Compound & Symmetry & System & Functional & Remark & Result & experimental value \\
\hline
Cu2Al2Si5Se10 & C2, #5 & - & r²SCAN+rVV10 & - & formation energy per atom -0.53 eV/atom & - \\
monticellite (CaMgSiO4) & Pnma & - & an estimate of Ce³⁺'s light (r²SCAN+U ΔSCF and a learned potential's force constants) & - & estimated Stokes shift of the Ce³⁺ emission 0.30 eV; estimated spectral width of each of the two luminescence bands of trivalent cerium at 300 K 237 meV & - \\
SrPbTe2 & P-3m1, #164 & (0001)-oriented surface & r²SCAN+rVV10 & - & surface energy per unit area 0.47 J m-2 & - \\
Ni2SbTe & P-6m2, #187 & - & r2SCAN & - & net magnetic moment μ 0.00 μB/atom & - \\
Ni4GeTe7 & P3m1 & - & r2SCAN & - & net magnetic moment μ 0.00 μB/atom & - \\
Tl2Te & P-3m1, #164 & - & r²SCAN+rVV10 & - & D_calc 8.60 g/cm^3; decomposition energy ΔE_d (compound minus competing phases) 27 meV per atom; cohesive energy 2.72 eV/atom & Tl2Te (C2/c): cohesive energy 2.22 eV per atom (heats of formation) \\
SrHfN2 & P4/nmm, #129 & - & r2SCAN & - & computed minimum vertical gap between the valence and conduction bands 1.97 eV & - \\
LiCdZnGaO4 & Pc, #7 & H interstitial & a hydrogen-like model (on r²SCAN's band mass) & a hydrogen-like estimate & DD-RSH-CAM donor level of H_i below the conduction band minimum 0.06 eV; min(E_T − E_V, E_C − E_T) for the deepest defect level in DD-RSH-CAM 0.06 eV & - \\
RbMoO(PO4)Cl & P4/nmm, #129 & - & r²SCAN+U & - & net magnetic moment μ 0.00 μB/atom & - \\
V3W13SnAs & P4mm, #99 & - & r2SCAN & the magnetic order is undecided & net magnetic moment μ 0.00 μB/atom & - \\
K2Ra2BaO4 & R-3m & - & r2SCAN & - & volume 22.3 Å3/atom & - \\
Cu2AuBeZn & I4mm, #107 & (001)-oriented surface, slab: large & r2SCAN & - & E_ad of C using r²SCAN 3.58 eV; CO adsorption energy (r2SCAN) -0.48 eV; E_ads(C) − E_ads(CO) (r²SCAN) 4.07 eV & - \\
BAs & P42/mnm, #136 & H interstitial & the study of a defect (r²SCAN, against HSE06's band edges) & - & mid-gap defect formation energy in the most favourable chemical-potential limit 2.17 eV & - \\
Zr2(OH)2C & R-3m, #166 & - & r²SCAN+D4 & - & net magnetic moment μ 0.00 μB/atom & - \\
MgSc8(SH)6Se2S8 & C2, #5 & (111)-oriented surface & r2SCAN & - & surface energy per unit area 0.52 J m-2 & - \\
CaY4AgAlBi & P4/mbm & - & r2SCAN & - & bulk modulus K 55 GPa & - \\
α-Mg2V2O7 & - & - & r2SCAN & - & formation energy per atom -2.78 eV/atom & Mg2V2O7 (triclinic, P-1): formation enthalpy -2835.9 kJ/mol, or -2.672 eV/atom (298 K) \\
LiZn3InS5 & P1, #1 & (232)-oriented surface & r²SCAN+rVV10 & - & surface energy per unit area 0.70 J m-2 & - \\
Pd6Ge2Te & Pnma, #62 & - & r²SCAN+rVV10 & - & D_calc 10.38 g/cm^3; decomposition energy ΔE_d (compound minus competing phases) 78 meV per atom; cohesive energy 4.55 eV/atom; total DOS at the Fermi energy 0.40 per eV per atom & - \\
Rb5SnO3 & C2/m, #12 & (010)-oriented surface & r²SCAN+rVV10 & - & surface energy per unit area 0.19 J m-2 & - \\
SnSO4 & Pnma, #62 & - & HSE06 & - & volume 16.4 Å3/atom & volume 13.87 Å³/atom (diffraction) \\
In3Te2 & P-3m1, #164 & (0001)-oriented surface & BEEF-vdW, on RPBE's structures & - & BEEF-vdW adsorption energy of CO -0.08 eV; BEEF-vdW adsorption energy of COOH 0.30 eV; BEEF-vdW adsorption energy difference (CO minus COOH) -0.38 eV & - \\
FeGe16Si6O44(PO4) & P1, #1 & - & HSE06 & - & computed bandgap energy 4.85 eV & - \\
Al5Si4C4N5 & Cmc21, #36 & (010)-oriented surface & band alignment (HSE06, as a correction to r²SCAN+rVV10) & from the mean of two faces 1.6 eV apart; about 0.7 eV more on a face of like energy & electron barrier height Φ_e from rutile-phase TiO2 at the lowest-energy face calculated with HSE06 3.02 eV & - \\
Ba2PdSi & R3m, #160 & - & r²SCAN+rVV10 & - & D_calc 4.56 g/cm^3; decomposition energy ΔE_d (compound minus competing phases) 40 meV per atom; cohesive energy 4.01 eV/atom; total DOS at the Fermi energy 0.42 per eV per atom & - \\
TaVS4 & Pmc21, #26 & - & r²SCAN+rVV10 & the magnetic order is undecided & net magnetic moment μ 0.00 μB/atom & - \\
Cs5YBi4Te10 & C2/m, #12 & - & r²SCAN+rVV10 & - & formation energy per atom -0.93 eV/atom & - \\
LiRhAl2 & Fm-3m, #225 & - & r²SCAN+rVV10 & - & computed bandgap energy 0.00 eV & - \\
LiNbO3-type MgTiO3 & R3c, #161 & - & r²SCAN+U & - & volume 10.2 Å3/atom & MgTiO3 (R-3): volume 10.26 Å³/atom (diffraction) \\
Ba3In2P4 & C2/c & - & HSEsol & - & net magnetic moment μ 0.00 μB/atom & - \\
KTlBa5Nb8O26 & P4/mmm, #123 & - & r2SCAN & - & average surface energy of the equilibrium crystal shape 0.21 J m-2; percentage area of the main crystallographic form in the equilibrium habit 84 %; equilibrium crystal shape (ECS) elongation 1 & - \\
W3P & I-42m, #121 & - & r2SCAN & - & volume 14.5 Å3/atom & - \\